Ag3Te (Pm-3m), neutral Te vacancy, 32-atom cell
functional: r²SCAN
mean outward shift of the defect site's first shell of neighbours: -0.142 Å
largest shift of a host atom: 0.142 Å

TlCuTiTe3 (P2_1/m)
functional: HSE06
calculated band gap: 0.55 eV

Ru2Co2NiSi10, (110)-oriented film, around 9 Å in thickness, indices relative to the ordered structure's axes, outermost Co exchanged for W
functional: HSE06
calculated band gap: 0.00 eV

AuAgS4 (P2/c)
functional: HSE06
formation energy: -0.02 eV per atom

Hf2Zr2NbN5 (Imm2), (010) surface, 4.5 Å film
functional: HSE06
work function: 2.62 eV

CdAlSbSe (R3m)
functional: PET-OMAD-S (machine-learned potential)
remark: without LO-TO splitting
highest zone-center phonon frequency: 336 cm⁻¹

Ir3Rh2Cu2 (Imm2)
functional: HSE06
density of states within about 0.4 eV of the Fermi level: 0.762 states/eV per atom

LaTaO4 (Cmc21), (110) surface, 3.8 Å film
functional: r²SCAN
ionization potential: 6.18 eV

Ba2SiO2S2 (P2_1/m)
functional: r2SCAN+D4
remark: doubtful
hole mass (harmonic mean over directions): 1.327 m_e

PtNi3Ge4 (Pm)
functional: HSE06
bulk modulus: 155 GPa

Mg3CdZn2Te6 (P1), Sb_Te (site 5 of 6), 1 out of 24
functional: SevenNet-0 (machine-learned potential)
substitution energy: 1.08 eV

PdCu3 (P63/mmc)
functional: PBEsol
volume: 12.2 Å³ per atom
experiment: PdCu3 (P4/mmm): volume = 12.50 Å³/atom (diffraction)

FeCoNi3 (I4mm)
functional: HISS
calculated band gap: 0.00 eV

Mg3Ir2RhIn3 (P-62m)
functional: SevenNet-0 (machine-learned potential)
remark: without LO-TO splitting
highest zone-center phonon frequency: 225 cm⁻¹

TiCo2Sn (110) (P4/mmm), d_slab = 8.7 Å
functional: PBEsol
surface energy: 1.19 J/m²

Mn2GaGe (100) (I4mm), d_slab = 8.1 Å
functional: PBEsol
remark: doubtful
mean distance to the nearest neighbour: 2.395 Å
distance between the film's outermost nuclei: 7.160 Å
shortest distance between two atoms: 2.299 Å